DFT results

ordered Si0.5Ge0.125Sn0.375 (P2, No. 3) ([001] axis strained uniaxially by -1.2%) was studied in AM05, where its volume equals 25 Å³ per atom.

TaWPd6 (Cmmm, No. 65) was studied in vdW-DF3-opt1, where its volume equals 15 Å³ per atom.

Within optB88-vdW, Ti4Ta4CrMo (P-1) (-3.6% biaxial strain in the (001) plane) is found to have a volume of 16 Å³ per atom.

Within r2SCAN+rVV10, ZrSnS3Te (P3m1, No. 156) is found to have a volume of 25 Å³ per atom.

Within PBEsol, ordered Ba0.5Sr1.5CoPdN (Fmmm, No. 69) (biaxial ε∥ = +1%, (010) plane) is found to have a volume of 20 Å³ per atom.

Al (Fm-3m) (-2.4% uniaxial strain along [111]) was studied in WC (remark: doubtful: the k-mesh, or the interpolation on it, may be too coarse), where its volume equals 16 Å³ per atom. Experimentally, unstrained Al (Fm-3m) has a volume of 16.60 Å³/atom (diffraction).

Within r2SCAN, SrPb4S5 (Immm, No. 71) is found to have a volume of 27 Å³ per atom.

Within MACE-MPA-0 (machine-learned potential), Ba2Cu2HfS5 (C2/m) is found to have a volume of 23 Å³ per atom.

2H-tungsten diselenide ([0001] axis strained uniaxially by -2%) was studied in LDA, where its volume equals 19 Å³ per atom. Experimentally, unstrained WSe2 (P63/mmc) has a volume of 20.15 Å³/atom (diffraction).

ordered Al0.75Ga0.25SF (P3m1, No. 156) was studied in PET-MAD-S 1.6+D3(BJ) (machine-learned potential), where its volume equals 19 Å³ per atom.

LiScSn2O6 (R3) (+2.4% uniaxial strain along [0001]) was studied in HSE06, where its volume equals 12 Å³ per atom.

InNiVBr6 (P312, No. 149) was studied in SevenNet-l3i5 (machine-learned potential) (remark: not the ground state; doubtful: it relaxed to a cell whose proportions differ from the given one's by over 8%), where its volume equals 29 Å³ per atom.